First-principles data

[PBEsol] Pt3PdGeSi3 (Pm), ε_[010] = -2.4%, uniaxial: maximum first-shell Pt–neighbour separation r_max = 2.998 Å, ⟨ε⊥⟩ = 0.884 %
[r2SCAN] rock-salt ZnS (Fm-3m): V/N = 16 A^3/atom; vs experiment: ZnS (8-layer polytype, P63mc): volume 19.71 Å³/atom (diffraction)
[PET-OMAD-S (machine-learned potential)] Bi5Sb3 (R3m), ε_[11-20] = -0.8%, uniaxial: E(ε) − E(0) = 0.337 meV/atom, uniaxial stress (+ tensile, − compressive) = -0.394 GPa
[PBEsol] Nb2Si3C5 (R3m), at 4 GPa: DOS near EF (about ±0.2 eV) = 0.245 states/eV per atom